Computed values

- cubic Ag4BrCl3 in Pm-3m: GFN1-xTB (tight binding) Hill shear modulus 8.52 GPa, Young's modulus (Voigt–Reuss–Hill average) 24.38 GPa, energy relative to the composition-weighted average of AgCl and AgBr in their Fm-3m forms -0.194 meV atom⁻¹, ν_VRH 0.430, speed of sound (longitudinal, polycrystalline) 3.503 km s⁻¹, isotropic aggregate V_S 1.226 km s⁻¹
- B1 lithium fluoride: PBE Hill shear modulus 46.75 GPa, Young's modulus (Voigt–Reuss–Hill average) 113.9 GPa, stiffness matrix element C11 109.9 GPa, stiffness matrix element C12 46.09 GPa, stiffness matrix element C44 60.38 GPa, ν_VRH 0.218; vs experimental value: shear modulus 48 GPa (cubic, polycrystal, 293 K), Young's modulus 110 GPa, C11 111.2 GPa (single crystal, 300 K, adiabatic), C12 43 GPa (single crystal, 298 K), C44 62.8 GPa (single crystal, 300 K, adiabatic), Poisson's ratio 0.225
- half-Heusler zirconium nickel stannide: PBEsol Hill shear modulus 79.51 GPa, Young's modulus (Voigt–Reuss–Hill average) 199.3 GPa, stiffness matrix element C11 257.6 GPa, stiffness matrix element C12 72.98 GPa, stiffness matrix element C44 71.95 GPa; vs experimental value: shear modulus 85 GPa (half-Heusler, isotropic polycrystal, printed as c44, RUS), Young's modulus 214 GPa (half-Heusler, polycrystal, RUS)
- c-elemental silicon: PBEsol Hill shear modulus 61.61 GPa, Young's modulus (Voigt–Reuss–Hill average) 151.7 GPa, relative energy ΔE vs. the lonsdaleite-type polymorph -9.21 meV atom⁻¹, ν_VRH 0.231, empirical Vickers hardness estimate 9.304 GPa; vs experimental value: shear modulus 68.9 GPa, Young's modulus 162 GPa, Poisson's ratio 0.223 (isotropic average of measured elastic constants), Knoop hardness 1150 kgf/mm² (cubic, 298 K)